Computed values

We ran LAK on the neutral point defect Al_Ga in Al2 As3 Ga1 (No. 9) (36-atom cell) and found that its theoretical maximum gap around the Fermi energy is 2.138 eV and its theoretical E_gap (HOMO-LUMO) is 2.138 eV.

When zinc-blende ZnSe (110) (18.3 Å film) is calculated with HSE06@PBE, the ionization energy is 6.36 eV. In the lab, it shows an ionisation energy of 6.82 eV ((110) face).

We ran PBE0@PBE on InGa3P4 (R3m) and found that its theoretical maximum gap around the Fermi energy is 2.352 eV and its theoretical E_gap (HOMO-LUMO) is 2.352 eV.

When the point defect Hg_Ga in Ga1 Sb1 (No. 160) (under -1.5% of biaxial strain in the (111) plane, 1 in 16) is calculated with PET-OMat-S (machine-learned potential), the energy of substitution is 0.74 eV.

We ran LDA on a neutral Ca vacancy in BaCaAu2Si2 (Pmm2) (24-atom cell) and found that its density of states within about 0.4 eV of the Fermi energy is 0.528 states/eV per atom.

We ran GGA-PBEsol on the point defect O_N (next to 2 In and 4 Sc) in ordered Sc0.5In0.5N (No. 123) (1 in 16) (remark: doubtful) and found that its net spin magnetic moment per cell is 0.255 μB and its maximum atom-resolved spin moment is 0.024 μB.

We ran PBE+D3(BJ) on a sheet of HfZrSe4 (C2/m) (1 layer) and found that its cleavage energy is 0.44 J/m2.

When wurtzite ZnO (10-10) (11.4 Å film) is calculated with GGA-PBEsol, the ionization energy is 5.82 eV. Experiment gives the (10-10) surface of ZnO (P63mc) an ionisation energy of 7.82 eV ((10-10) face).

We ran GGA-PBEsol on S4 Sn1 Ti1 (110) (No. 74) (7.5 Å film) and found that its surface energy per unit area is 0.36 J/m2.

When rhombohedral Bi (0001) (15.5 Å film) is calculated with r²SCAN (remark: doubtful), the WF is 4.12 eV. When Bi (rhombohedral, R-3m) is measured, the work function is 4.34 eV.

When Sb substituting for As in BaPd2As2 (P4/mmm) (25% Sb) is calculated with r²SCAN, the density of states within about 0.4 eV of the Fermi energy is 0.487 states/eV per atom.

When the neutral point defect Va_Au in Au6 Cs4 S5 (No. 157) (30-atom cell) is calculated with r2SCAN+D3(BJ), the net spin magnetic moment per cell is 1 μB and the maximum atom-resolved spin moment is 0.179 μB.

When w-InN (11-20) (7.1 Å film) is calculated with vdW-DF-cx, the ionization energy is 5.34 eV.

We ran PBE+D3(BJ) on an isolated sheet of ordered InSe0.5S0.5 (No. 156) (2 layers) and found that its theoretical band gap is 1.25 eV.

We ran CHGNet 0.3.0 (machine-learned potential) on Ce1 Fe1 Si1 (100) (No. 129) (6.0 Å film) and found that its surface energy per unit area is 0.92 J/m2.

We ran HSE on the (010) surface of InAlO3 (Cc) (9.1 Å film) (remark: doubtful: the cells may differ in a second way, such as a distortion that only some of them made, so their differences needn't come from the stated change) and found that its ionization energy is 7.80 eV.

We ran GGA-PBEsol on the neutral point defect Va_O (site 1 of 4) in ordered Hf0.5Zr0.5O2 (No. 7) (24-atom cell, from the pure elements) (remark: doubtful: it includes the strain energy of another functional's geometry) and found that its defect formation enthalpy ΔHf is 6.36 eV.

We ran LDA on ordered Ta0.5Nb0.5B (010) (No. 38) (8.2 Å film) and found that its WF is 4.37 eV.

When Ag1 Al3 Cu1 (11-20) (No. 156) (6.4 Å film) is calculated with GGA-PBE, the surface energy per unit area is 0.82 J/m2.

We ran MACE-MPA-0 (machine-learned potential) on the neutral point defect Va_Cr in daubréelite (FeCr2S4) (28-atom cell, from the pure elements) and found that its defect formation enthalpy ΔHf is 2.02 eV.

When the neutral point defect Va_Sb (next to 1 Al and 3 Ga) in ordered Ga0.8Al0.2As0.4Sb0.6 (No. 160) (30-atom cell) is calculated with r²SCAN, the density of states within about 0.4 eV of the Fermi energy is 0.134 states/eV per atom.

We ran HSE06@PBE on the neutral point defect Ge_Si (site 2 of 2) in ordered Ge0.5Si2.5N4 (No. 82) (28-atom cell) and found that its theoretical maximum gap around the Fermi energy is 5.072 eV and its theoretical E_gap (HOMO-LUMO) is 5.072 eV.

When marcasite FeS2 (001) (8.5 Å film) is calculated with GGA-PBE (remark: doubtful), the WF is 4.99 eV.

When ordered Hf0.5Ti0.5Si0.5Ge0.5O4 (No. 119) is calculated with GGA-PBE, the static εr is 25.9.